trigonal Te(10-11) (slab thickness = 9.5 Å) was studied in PBE, where its conduction band minimum below the vacuum level equals 4.38 eV. Experimentally, Te (hexagonal, P3121) has an electron affinity of 4.44 eV. A nanosheet of gamma-InSe in #160 (3 layers thick) was studied in PBE+D3(BJ), where its conduction band minimum below the vacuum level equals 4.71 eV. In the lab, InSe (layered, R3m) shows an electron affinity of 4.45 eV (few layers). A nanosheet of tetradymite-type Sb2SeTe2 in #166 (1-layer-thick film) was studied in r2SCAN+D3(BJ), where its conduction band minimum below the vacuum level equals 4.12 eV. Within LDA, the (11-20) surface of Ga5N2P2As in R3m (7.2 Å film) is found to have a conduction band minimum below the vacuum level of 4.44 eV. The (11-20) surface of MgZnSe2 in P3m1 (4.1 Å film) was studied in PBE0@PBE, where its conduction band minimum below the vacuum level equals 2.71 eV. Within PW91, TeZn(110) in #216 (slab thickness = 15.0 Å) is found to have a conduction band minimum below the vacuum level of 3.49 eV. In experiments on TeZn (zincblende, F-43m), the electron affinity is 3.53 eV. Within HSE06, AlAs2Ga2Sb(11-20) in #156 (slab thickness = 10.4 Å) is found to have a conduction band minimum below the vacuum level of 3.97 eV. A nanosheet of Bi2GeTe4 in #160 (1-layer-thick film) was studied in vdW-DF2 (remark: doubtful), where its conduction band minimum below the vacuum level equals 4.43 eV. Within PBEsol+D3(BJ), the (100) surface of In2AlSb3 in I-4m2 (6.8 Å film) is found to have a conduction band minimum below the vacuum level of 4.45 eV. Within PBEsol, zinc-blende CTi(110) in #216 (slab thickness = 8.3 Å) is found to have a conduction band minimum below the vacuum level of 3.39 eV. A nanosheet of ordered GaTe0.5Se0.5 in #156 (2 layers thick) was studied in PBE+D3(BJ) (remark: doubtful), where its conduction band minimum below the vacuum level equals 4.49 eV. Within PBEsol+D3, a sheet of Bi2Sb2SeTe2S3 (remark: doubtful) is found to have a conduction band minimum below the vacuum level of 4.81 eV. Within HSE06, rock-salt PbTe(001) (slab thickness = 19.7 Å) is found to have a conduction band minimum below the vacuum level of 3.50 eV. In the lab, PbTe (Fm-3m) shows an electron affinity of 4.6 eV. The (11-20) surface of GaAlAs2 in P3m1 (10.1 Å film) was studied in PBEsol, where its conduction band minimum below the vacuum level equals 3.87 eV. Within PBE+D3(BJ), Cd2S3Zn(11-20) in #156 (slab thickness = 4.1 Å) is found to have a conduction band minimum below the vacuum level of 3.77 eV. Within HSE06, the (010) surface of Si2GeN4 in P21/m (7.4 Å film) is found to have a conduction band minimum below the vacuum level of 4.35 eV.